compound	symmetry	method	result	lab value
rhombohedral Tl3GeTe3	R-3	hybrid DFT (HSE06)	calculated smallest direct gap 1.13 eV	-
rhombohedral Li2Yb8O9 (lithium ytterbium oxide)	R-3m	DFT (r2SCAN)	calculated VBM–CBM gap 0.00 eV	-
hexagonal Cs5CuSe3 (cesium copper selenide)	P63/mmc	DFT (PBE)	ΔHf -0.97 eV atom⁻¹	-
hexagonal Mn-Fe-Ga compound MnFeGa	P63/mmc	DFT (r2SCAN)	ΔHf -0.10 eV atom⁻¹	-
orthorhombic NaCuZrTe3 (sodium copper zirconium telluride)	Pnma	r2SCAN+rVV10	density ρ 5.76 g/cc; decomposition energy (negative if stable) -8 meV/atom; E_coh per atom 4.00 eV atom⁻¹	-
tetragonal Y-Pd-Pb compound Y2Pd2Pb	P4/mbm	DFT (PBEsol)	density ρ 9.12 g/cc; density of states at the Fermi energy 0.58 per eV per atom	-
cubic Nb6Ni16Ge7 (niobium nickel germanide)	Fm-3m	DFT (r2SCAN)	density ρ 9.09 g/cc; decomposition energy (negative if stable) 3 meV/atom; E_coh per atom 5.22 eV atom⁻¹; density of states at the Fermi energy 0.64 per eV per atom	-
K2S	Fm-3m	DFT (PBE)	V/N 34.6 Å³ per atom	volume = 33.65 Å³/atom (diffraction)
monoclinic U-Pd-Ga compound U3Pd3Ga8	C2/m	DFT (r2SCAN)	maximum local magnetic moment 2.62 μ_B; saturation magnetisation μ_0M_s 0.00 T; spin polarization ratio at the Fermi energy (absolute value) 0.0 %; energy advantage of parallel spin alignment over the best alternative arrangement -40 meV per magnetic atom	-
monoclinic Rb2Ba2O3 (rubidium barium oxide)	C2/m	r2SCAN+rVV10	V/N 25.2 Å³ per atom	-
tetragonal CsCdSb (cesium cadmium antimonide)	I41md	r2SCAN+rVV10	density ρ 5.40 g/cc; decomposition energy (negative if stable) 131 meV/atom; E_coh per atom 2.04 eV atom⁻¹; density of states at the Fermi energy 0.06 per eV per atom	-
monoclinic CuMnO(PO4)	C2/c	r2SCAN+U	density ρ 4.31 g/cc; decomposition energy (negative if stable) 19 meV/atom	-
hexagonal CsMo3S3 (cesium molybdenum sulfide)	P63/m	DFT (r2SCAN)	density ρ 5.05 g/cc; decomposition energy (negative if stable) -64 meV/atom; E_coh per atom 4.75 eV atom⁻¹	-
tetragonal K2Ca(OH)2Se·6H2O	P4mm	r2SCAN+rVV10	ΔHf -1.26 eV atom⁻¹	-
tetragonal Cs4MnPF3	P4/nmm	hybrid DFT (HSE06)	Heyd–Scuseria–Ernzerhof (HSE06) energy gap Eg 1.11 eV	-
cubic Ni4H3 (nickel hydride)	Pm-3m	DFT (PBE)	V/N 7.1 Å³ per atom	-